## In3Ag5Sb4 (Pmm2, #25)
DFT (LDA) results
electronic density of states near the Fermi level (within about 0.4 eV): 0.369 states/eV per atom

## lanarkite (Pb2SO5)
DFT (r2SCAN) results
V/N: 15.7 Å^3/atom
observed: volume 15.61 Å³/atom (diffraction)

## ordered MgS0.5Te0.5 (P3m1, #156)
PET-OMAD-S (machine-learned potential) results
wavenumber of the lowest-lying optical phonon at the Brillouin zone centre (negative if imaginary): 54.73 cm-1

## AuKS (Cmcm, #63), -2.4% uniaxial strain along [001]
DFT (r2SCAN) results
electron effective mass: 0.46 m_e